Simulation summary

Task: estimate the PBE+U result for V₇MnO₁₂ (R3̄).
Answer: average volume per atom 11 A^3/atom

Q: What does DFT-PBEsol give for CdAl₂Te₄ (I4̄) (at p = 4 GPa)?
A: The average volume per atom is 29 A^3/atom.

Q: What does rigid-ion Morse (force field) give for rutile GeO₂ (relaxed from the rutile structure)?
A: The average volume per atom is 9 A^3/atom.
Measurements on it find a volume of 9.22 Å³/atom (diffraction).

Task: estimate the DFT-r2SCAN result for SnSi₂CGe₂ (I4̄m2) (-0.8% equibiaxial strain in (001)).
Answer: average volume per atom 19 A^3/atom

Task: estimate the PBE+D3(BJ) result for In₂SbBi (P4mm) (+2.4% equibiaxial strain in (110)).
Answer: average volume per atom 29 A^3/atom

Q: What does DFT-PBEsol give for Sr₂Cl₂BrI (R3m) (+1.2% equibiaxial strain in (0001))?
A: The average volume per atom is 34 A^3/atom.

Q: What does SevenNet-0 (machine-learned potential) give for AuNiCu₄Ga₄ (P4mm)?
A: The average volume per atom is 14 A^3/atom.

Task: estimate the SevenNet-0 (machine-learned potential) result for Pt2Cu3 (I4/mmm) (remark: doubtful: it relaxed to a cell whose proportions differ from the given one's by over 8%).
Answer: average volume per atom 13 A^3/atom

Q: What does DFT-PBE give for TaNbSe3 (P21/m)?
A: The average volume per atom is 21 A^3/atom.

Task: estimate the DFT-PBEsol result for β-GaN (+1% equibiaxial strain in (001)).
Answer: average volume per atom 11 A^3/atom
Experiment gives unstrained GaN (P63mc) a volume of 11.52 Å³/atom (diffraction).

Task: estimate the DFT-PBEsol result for ordered Ga₀.₂₅Al₀.₇₅As (Pmm2).
Answer: average volume per atom 22 A^3/atom

Q: What does DFT-r2SCAN give for Na3SbSeS3 (R3m) (-0.75% biaxial strain in the (0001) plane)?
A: The average volume per atom is 24 A^3/atom.

Task: estimate the PET-OMat-S (machine-learned potential) result for CuFeCl₄ (Cmmm).
Answer: average volume per atom 22 A^3/atom

Task: estimate the PBE+D3(BJ) result for WMoS4 (P-6m2) (+1% uniaxial strain along [11-20]).
Answer: average volume per atom 17 A^3/atom

Task: estimate the EAM (force field) result for Al (Fm3̄m).
Answer: average volume per atom 16 A^3/atom
When Al (Fm-3m) is measured, the volume is 16.41 Å³/atom (diffraction).

Task: estimate the MEAM (force field) result for MnFeNi2 (Pmmm).
Answer: average volume per atom 12 A^3/atom

Q: What does MACE-MPA-0 (machine-learned potential) give for YScIn₂N₄ (P2/m)?
A: The average volume per atom is 13 A^3/atom.

Task: estimate the DFT-PBE result for KNi2Se2 (I4/mmm) (at 1.5 GPa).
Answer: average volume per atom 20 A^3/atom
In the lab, KNi2Se2 (I4/mmm) at ambient pressure shows a volume of 20.49 Å³/atom (300 K, diffraction).

Task: estimate the SevenNet-l3i5 (machine-learned potential) result for LaAlSc₂O₆ (P3m1).
Answer: average volume per atom 12 A^3/atom

Task: estimate the DFT-r2SCAN result for Ta3NbS10 (Pmm2).
Answer: average volume per atom 23 A^3/atom

Task: estimate the CHGNet 0.3.0 (machine-learned potential) result for MgZn3O4 (Pm).
Answer: average volume per atom 12 A^3/atom

Task: estimate the DFT-PBEsol result for NiPd (R3̄m).
Answer: average volume per atom 13 A^3/atom

Task: estimate the DFT-r2SCAN result for GaAl₂BAs₄ (Cm) (+2.4% uniaxial strain parallel to [100]).
Answer: average volume per atom 21 A^3/atom

Task: estimate the DFT-r2SCAN result for Hf₂TiMoSi₄ (Pmmm) (at p = 8 GPa).
Answer: average volume per atom 15 A^3/atom